At the PET-MAD-S 1.6 (machine-learned potential) level, monoclinic In8N7As [Cm, No. 8] shows an arithmetic mean of the Voigt and Reuss shear moduli of 45.92 GPa and a modulus of elasticity (Hill average) of 122.2 GPa.
According to PET-OMat-S (machine-learned potential), trigonal Hf3Si3C4Ge2 [P3m1, No. 156] (remark: doubtful: it includes the strain energy of another functional's geometry) has a formation enthalpy of 0.00 eV per atom.
At the PBEsol level, tetragonal HfPtSiP [P4/nmm, No. 129] shows a V/N of 15.6 A^3/atom.
According to PBEsol+U, NaFeAsO4 [Pnma] (remark: not the ground state) has a net spin moment of 0.57 Bohr magnetons per atom.
At the PBEsol level, ScZn2Te3F [P-6m2] shows a near-Fermi-level density of states (DOS, window half-width ≈ 0.2 eV) of 0.150 states/eV per atom.
At the optB88-vdW level, KSb2 [Fd-3m] (remark: doubtful) shows a formation enthalpy of -0.33 eV per atom.
According to MACE-MPA-0 (machine-learned potential), orthorhombic ordered Sc0.5Al0.5N [Pmmn, No. 59] has a V/N of 10.1 A^3/atom.
According to PBEsol, monoclinic Sc5Al2P7 [C2/m, No. 12] (biaxial ε_∥ = +1%, (010) plane) has a V/N of 17.9 A^3/atom.
In experiments on CdTe (F-43m), the band gap is 1.45 eV (298 K). At the GW (G0W0 from PBE) level, zinc blende CdTe shows a theoretical bandgap of 1.32 eV.
At the PET-OMat-S (machine-learned potential) level, tetragonal Ca2MnCoO6 [P4/mmm, No. 123] shows a C44 of 81.12 GPa.
According to HSE06, trigonal BaGeCO [P3m1, No. 156] has a theoretical bandgap of 1.37 eV.
At the PET-OMAD-S (machine-learned potential) level, trigonal Sn2GeC [P3m1, No. 156] shows a V/N of 21.6 A^3/atom.
When Si0.5Ge0.5 (alloy, amorphous) is measured, the optical gap is 1.43 eV (film, hydrogenated a-Si,Ge:H, about 50 at.% Ge, magnetron sputtered, Tauc plot). At the GW (G0W0 from LDA) level, zinc-blende SiGe [F-43m] (-0.5% biaxial strain in the (001) plane) shows a theoretical bandgap of 0.92 eV.
At the PBEsol0 level, TaTiV2O8 [Cm] (-1% biaxial strain in the (001) plane) shows a net spin moment of 0.25 Bohr magnetons per atom.
According to PBE, monoclinic MoNb2N3 [C2/m, No. 12] has a theoretical bandgap of 0.00 eV.
In the lab, ZnS (phase not stated) shows a hole mass of 0.59 m_e. According to mBJ, 8H-ZnS [P63mc] has a m_h* (harmonic average over directions) of 0.597 mₑ.
According to r2SCAN0, orthorhombic In3BN4 [Cmc21, No. 36] has a theoretical bandgap of 2.03 eV.
At the PET-MAD-S 1.6 (machine-learned potential) level, rock salt InSb (uniaxial strain ∥ [111]: +1%, transverse dimensions constant) shows a lowest zone-center optical phonon frequency (negative if imaginary) of 94.55 cm⁻¹.
According to LDA, tetragonal ordered Sc0.75In0.25N [I4/mmm, No. 139] has a m_h* (harmonic average over directions) of 0.483 mₑ.
According to HSE06@PBE, trigonal InAl5N6 [P3m1, No. 156] has a theoretical bandgap of 2.52 eV.
According to HSE06@PBE, InGaSe2 [R3m] (-1% biaxial strain in the (0001) plane) has a theoretical bandgap of 1.08 eV.
According to LDA, tetragonal Nb4CoP [P4/mcc, No. 124] has a near-Fermi-level density of states (DOS, window half-width ≈ 0.4 eV) of 0.923 states/eV per atom.
When Ta2O5 (Amm2) is measured, the band gap is 4.0 eV (powder, diffuse reflectance). According to WC, orthorhombic Ta2O5 [Cmmm, No. 65] (Cmmm symmetry prior to relaxation) has a theoretical E_g (direct) of 2.735 eV.
At the PBEsol level, cubic V2C [Fd-3m, No. 227] shows a lowest zone-center optical phonon frequency (negative if imaginary) of 198.0 cm⁻¹.